Computed values

InMg4 [No. 87] by r2SCAN meta-GGA → incompressibility 43 GPa
CrI6Nb [No. 146] by r2SCAN meta-GGA → incompressibility 10 GPa
Hf2Sb3Te [No. 8] by r2SCAN meta-GGA → incompressibility 81 GPa
B2FeIr5Mg2 [No. 127] by r2SCAN meta-GGA → incompressibility 239 GPa
As4Se8Si [No. 81] by r2SCAN+rVV10 → incompressibility 18 GPa
FNbO4Zr [No. 17] by r2SCAN meta-GGA → incompressibility 153 GPa
alpha-magnesium orthogermanate by r2SCAN meta-GGA → incompressibility 123 GPa [experiment: bulk modulus 124.6 GPa (powder, synchrotron XRD in a diamond-anvil cell)]
Pt4Cu3 [R-3m] by r2SCAN+rVV10 → incompressibility 237 GPa
ScGe (scandium monogermanide) [No. 63] by DFT (PBEsol) → incompressibility 99 GPa
Bi3Fe3O12SrTi [No. 146] by r2SCAN+U → incompressibility 117 GPa
Al2In3Sr3 [No. 63] by r2SCAN meta-GGA → incompressibility 40 GPa
HgRh2S4 [Fd-3m] by r2SCAN meta-GGA → incompressibility 108 GPa
CrB-type GaSc by r2SCAN+rVV10 → incompressibility 85 GPa
MgIn2O4 [Imma] by r2SCAN meta-GGA → incompressibility 156 GPa
ScAl2CON [R-3m] by r2SCAN meta-GGA → incompressibility 192 GPa
alpha-NaMnO2 [C2/m] by r2SCAN+U → incompressibility 105 GPa
SiTe3Y [No. 11] by r2SCAN+rVV10 → incompressibility 28 GPa
Ag8MnHf4O4(PO4)7 [P1] by r2SCAN meta-GGA → incompressibility 59 GPa
Al16AuO40Ti7 [No. 42] by r2SCAN meta-GGA → incompressibility 201 GPa
Ga4Sb3As [P-43m] by r2SCAN+rVV10 → incompressibility 59 GPa
CaGe3La2Rh4 [No. 115] by r2SCAN meta-GGA → incompressibility 113 GPa
Ge3NNd5 [No. 193] by r2SCAN meta-GGA → incompressibility 77 GPa
Na2Mn2C12O12·2H2O [No. 14] by r2SCAN meta-GGA → incompressibility 42 GPa
Ca2Cu2Sn3 [No. 63] by r2SCAN meta-GGA → incompressibility 59 GPa